First-principles data

Task: estimate the DFT-HSE06 result for SnMnBa2O6 [P-3m1, trigonal] (remark: doubtful: the k-points may have missed a band edge, or a crossing of bands).
Answer: calculated energy gap 3.81 eV

Q: What does DFT-PBE give for CaSr7 [Fm-3m, cubic]?
A: The calculated energy gap is 0.00 eV.

Task: estimate the DFT-PBE result for the (11-20) surface of Si2CGe [P3m1] (6.9 Å film) (remark: doubtful: the gap is so narrow that the bands may be crossed or inverted).
Answer: calculated energy gap 0.11 eV

Task: estimate the SCAN result for NbWMoReS8 [Pmm2].
Answer: calculated energy gap 0.00 eV

Q: What does HSE06@PBE give for hexagonal perovskite MgCsCl3?
A: The calculated energy gap is 6.44 eV.
In the lab, it shows a band gap of 8.5 eV.

Q: What does DFT (LDA) give for HfPtTe4 [C2/m]?
A: The calculated energy gap is 0.00 eV.

Task: estimate the DFT (LDA) result for an isolated sheet of Bi2Te2Se [R3m, rhombohedral] (1L).
Answer: calculated energy gap 1.01 eV
In experiments on bulk Bi2Te2Se (R-3m), the band gap is 0.3 eV.

Q: What does DFT-PBE give for BAlN2 [P3m1, trigonal]?
A: The calculated energy gap is 4.24 eV.

Q: What does DFT-PBE give for the (111) surface of Cu2O [Pn-3m] (7.5 Å film)?
A: The calculated energy gap is 0.54 eV.
Measurements on bulk Cu2O (cuprite, Pn-3m) find a band gap of 2.0 eV.

Q: What does PBE0@PBE give for an YF3(10-10) slab [P-3m1, trigonal] (d_slab = 6.8 Å)?
A: The calculated energy gap is 10.12 eV.

Q: What does DFT-PBE give for Cd3Se2Te [P3m1, trigonal]?
A: The calculated energy gap is 0.19 eV.

Q: What does DFT (LDA) give for a BiCoTi(110) slab [F-43m, cubic] (d_slab = 4.2 Å) (remark: doubtful: the gap is so narrow that the bands may be crossed or inverted)?
A: The calculated energy gap is 0.03 eV.

Q: What does DFT (LDA) give for a (110) thin film of CoGa (thickness of about 12 Å, with substitution of the outermost Ga by Hf)?
A: The calculated energy gap is 0.00 eV.

Task: estimate the DFT-PBEsol result for Ti2SiGe [P-6m2, hexagonal].
Answer: calculated energy gap 0.00 eV

Q: What does HSE03 give for Ga3InAs4 [P3m1, trigonal]?
A: The calculated energy gap is 0.61 eV.
Experimentally, In0.25Ga0.75As (alloy, F-43m) has a band gap of 1.18 eV (film, strained on GaAs, optical measurement).

Q: What does HSE06@PBE give for a (001)-oriented surface of sanmartinite (WZnO4) (d_slab = 5.0 Å)?
A: The calculated energy gap is 5.71 eV.